Formula  Space group  Case  Functional  Remark  Result  expt.
Cu4Zn2SiGeSe5S3  P1  -  GW (G0W0 from HSE06)  -  calculated E_gap 1.78 eV  -
rhombohedral CsRbSrSe₂O₈  R3m, #160  -  r²SCAN  -  calculated E_gap 4.82 eV  -
rhombohedral Pb₄HgSTe₄  R3m, #160  -  rVV10  -  electron effective mass 0.46 m_e  -
cubic Na₃AuO  Pm3̄m, #221  under biaxial strain of +2% in the (001) plane  HSE06  -  calculated E_g (direct) 1.762 eV  -
Pd3Sn  Pmmn  -  PET-OMAD-S (machine-learned potential)  -  lowest optical phonon frequency at Γ (imaginary shown as negative) 73.67 cm⁻¹  -
trigonal GaAl₃P₃As  P3m1, #156  -  r2SCAN+D3(BJ)  without LO-TO splitting  ω_max(Γ) 467 cm⁻¹  -
La2PdZnAs2O2  P-4m2  -  PBEsol+DMFT  -  largest long-lived d-shell local moment in the paramagnetic state 0.061 μ_B; largest instantaneous d-shell moment m_inst 0.768 μ_B; quasiparticle mass enhancement 1.023  -
VSe  P63/mmc  -  PBEsol  not the ground state  volume per atom 16.6 Å^3/atom  volume = 16.59 Å³/atom (diffraction)
orthorhombic IST  Immm, #71  under an applied pressure of 1.5 GPa  PET-OMat-S (machine-learned potential)  -  lowest optical phonon frequency at Γ (imaginary shown as negative) 32.18 cm⁻¹  -
eta-AuSn₄  Ccce, #68  +1.6% equibiaxial strain in (010), other strain components zero  LDA  -  D(E) averaged from about 0.2 eV below to about 0.2 eV above E_F 0.483 states/eV per atom  -
rhombohedral Ga₂Al₅P₄Sb₃  R3m, #160  under biaxial strain of +3% in the (112̄0) plane  r²SCAN  -  E_strained − E_unstrained 19.67 meV per atom; average in-plane normal stress (+ tensile, − compressive) 4.168 GPa  -
IrAgCu2  P4/mmm  -  PBEsol  -  bulk elastic modulus 187 GPa  -
monoclinic titanium(III) sulfide  C2/m, #12  -  r²SCAN  -  D_calc 3.652 g cm⁻³; mean nearest-neighbour distance 2.414 angstrom; a-axis lattice constant 5.949 angstrom; b-axis lattice constant 10.29 angstrom; c lattice constant 6.032 angstrom; lattice parameter β (conventional cell) 109.1 °  Ti2S3 (hexagonal): density = 3.56 g/cm³
orthorhombic Rh₅Pt  Cmmm, #65  -  r2SCAN+rVV10  -  D(E) averaged from about 0.2 eV below to about 0.2 eV above E_F 1.370 states/eV per atom  -
Al4TeS3  Cm  -  rVV10  -  volume per atom 25.0 Å^3/atom  -
orthorhombic GaAlBSb₃  Imm2, #44  -  r²SCAN  -  D_calc 5.179 g cm⁻³; mean nearest-neighbour distance 2.506 angstrom; a-axis lattice constant 4.107 angstrom; b-axis lattice constant 4.124 angstrom; c lattice constant 17.90 angstrom; average Sb-site bond length (4 nearest neighbors) 2.546 angstrom  -
monoclinic Mg₂CoZn₂Cu  C2/m, #12  -  r²SCAN  -  ΔE_f -0.09 eV/atom  -
tetragonal CaIr₂As₂  I4/mmm, #139  -  HSE06  -  ΔE_f -0.68 eV/atom  -
hexagonal LaNi₂Ga  P6₃/mmc, #194  -  r²SCAN  -  volume per atom 18.2 Å^3/atom  -
YRuGa5  P4/mmm  -  vdW-DF3-opt2  -  ΔE_f -0.48 eV/atom  -
ZrNb2MoS8  P3m1  -  rVV10  doubtful: two programs disagree under rVV10  net spin moment 0.09 μ_B/atom  -
monoclinic Cs₂Rb₂Au₂AsP  Pm, #6  -  PBEsol  -  volume per atom 32.8 Å^3/atom  -
tetragonal Al₂PAs  P4̄m2, #115  under biaxial strain of -2% in the (110) plane  PET-MAD-S 1.6+D3(BJ) (machine-learned potential)  -  E_strained − E_unstrained 6.364 meV per atom; average in-plane normal stress (+ tensile, − compressive) -2.464 GPa  -
tetragonal Tl₂AlH₅  P4/mmm, #123  -  r²SCAN  -  lowest optical phonon frequency at Γ (imaginary shown as negative) -110.8 cm⁻¹; average ε_∞ 5.555; mean long-wavelength refractive index 2.357  -